First-principles data

Tl₄PbTe₃ [I4/mcm]
functional: r2SCAN
c: 13.319 Å
experiment: a = 8.841, c = 13.056 Å (tetragonal, X-ray diffraction)

Tl₂Te₃ [Cc]
functional: PBEsol
a: 11.761 Å
unit-cell parameter b: 6.635 Å
c: 10.121 Å
β: 122.32 deg